First-principles data

LDA run on Ti2MnAu9 (P4/mmm, #123) finished: net magnetization = 0.6 μ_B/atom
rev-vdW-DF2 run on TiTaMn4 (F-43m) finished: net magnetization = 0.4 μ_B/atom
PBEsol run on Ba2FeBiO6 (Fm-3m, #225) (remark: not the ground state) finished: net magnetization = 0.3 μ_B/atom
mBEEF run on BaLaMnRuO6 (I-4, #82) finished: net magnetization = 0.6 μ_B/atom
PBEsol run on TaMoCo5Ni (P4/mmm) finished: net magnetization = 0.1 μ_B/atom
vdW-DF-cx run on CuMnO2 (P-1, #2) finished: net magnetization = 0.0 μ_B/atom
PBEsol+SOC run on Pb2MnGa2O6 (R-3m, #166), pressure: 5 GPa finished: net magnetization = 0.4 μ_B/atom
SCAN+rVV10 run on beta-Fe2PO5 (I41/amd, #141) (remark: not the ground state) finished: net magnetization = 1.1 μ_B/atom
r2SCAN run on double perovskite Ba2NiOsO6 finished: net magnetization = 0.4 μ_B/atom [experiment: Ba2NiOsO6 (P-3m1): saturation moment per atom = 0.071 μB (powder, 5 K, SQUID isothermal magnetization)]
HSE06 run on Fe6N (P-31m, #162) finished: net magnetization = 2.5 μ_B/atom
PBEsol run on YTi4Mn5 (P4/mmm, #123) finished: net magnetization = 0.5 μ_B/atom
PBEsol run on CoFeAl (I4mm) finished: net magnetization = 1.0 μ_B/atom